Crystal; Space group; System; observed; Theory; Remark; Result
Ti3Mn4FeCo4Ge4; R3m; -; -; r2SCAN; -; formation energy per atom -0.3 eV atom⁻¹
Zn8Zr7TiN16; Pm; -; -; r2SCAN, for one domain at 0 K; -; magnitude of the longitudinal piezoelectric coefficient d33 along c 35.8 pC/N
orthorhombic Pt4TiV; Pmmm; -; -; PBEsol; -; magnetic moment 0.0 μ_B/atom
tetragonal As2Be2SiTe (101); I-4m2; -; -; r2SCAN+rVV10; may be polar; γ_surf 1.0 J/m^2
Cs5Rb4AuO; Cmcm; (130) surface; -; r2SCAN; -; γ_surf 0.1 J/m^2
Zr3Ru2CuIn3; P-62m; -; -; r2SCAN with the coupling to phonons; -; electronic specific heat coefficient γ calculated with r2SCAN 16.72 mJ/(mol K²)
orthorhombic HfO12V4; Pbcn; -; -; r2SCAN; -; "mass per unit volume 3.01 g cm⁻³; energy above the convex hull of competing phases 65 meV per atom; cohesive energy (E_coh) 6.15 eV atom⁻¹"
orthorhombic AsF2LiMoO4; P2_12_12; -; -; r2SCAN+rVV10; -; theoretical band gap 3.0 eV
HfNbN2; P63/mmc; -; -; r2SCAN; -; "mass per unit volume 11.15 g cm⁻³; energy above the convex hull of competing phases 126 meV per atom; cohesive energy (E_coh) 7.10 eV atom⁻¹; density of states at the Fermi level 0.48 per eV per atom"
AcTaO4; P21/c; -; -; HSE06; -; theoretical band gap 5.6 eV
AlSi2C2N; P63mc; -; -; r2SCAN; -; formation energy per atom -0.7 eV atom⁻¹
CuAuGa2Te4; Pc; -; -; r2SCAN; -; "mass per unit volume 6.62 g cm⁻³; energy above the convex hull of competing phases 24 meV per atom; cohesive energy (E_coh) 3.05 eV atom⁻¹"
rhombohedral perovskite lanthanum aluminium oxide; -; temperature: 300; thermal conductivity = 9 W/(m K) (295 K); Boltzmann equation in PET-MAD, on a structure that the potential relaxed and DFT didn't; -; "off-diagonal fraction κOD/κL at 300 K (phonon Boltzmann transport, MLFF) 6.87 %; four-phonon scattering rate normalized to the total rate for heat-carrying phonons at 300 K (BTE with MLP force constants) 6.3 %; Λ at κ_cum/κL = 0.5 (MLP-based phonon BTE, 300 K) 5.1 nm; BTE-calculated a-axis lattice thermal conductivity κL at T = 300 K using a machine learning potential (MLP) 11.29 W/(m K); κ_lat along the b axis at 300 K from the phonon Boltzmann equation with a machine-learned potential 11.29 W/(m K); κL along c at 300 K (MLIP-BTE) 12.92 W/(m K)"
hexagonal AuO2Sc; P6_3/mmc; temperature: 300; -; Boltzmann equation in PET-MAD, on a structure that the potential relaxed and DFT didn't; -; "mean LTC at 300 K (phonon Boltzmann equation, machine-learned force field) 20.49 W/(m K); BTE-calculated κ_latt in the direction of easiest heat flow at 300 K (ML interatomic potential) 26.96 W/(m K); lattice contribution to the thermal conductivity at 300 K, minimized over direction (Boltzmann equation, ML interatomic potential) 17.25 W/(m K); κL,max/κL,min at 300 K (MLIP, BTE) 1.56; directionally averaged lattice thermal conductivity κL of the isotopically pure crystal at 300 K from the phonon BTE with an ML potential 20.49 W/(m K); MLIP-predicted mean relative line width of the phonon modes at 300 K from the Peierls-Boltzmann equation 1.28 %"
monoclinic KO2V; C2/m; -; -; r2SCAN+U; -; "modulus of rigidity 72 GPa; tensile modulus 180 GPa"
monoclinic tantalum trisulphide; C2/m; -; volume = 19.46 Å³/atom (293 K, diffraction); r2SCAN+rVV10; -; volume 20 Å3/atom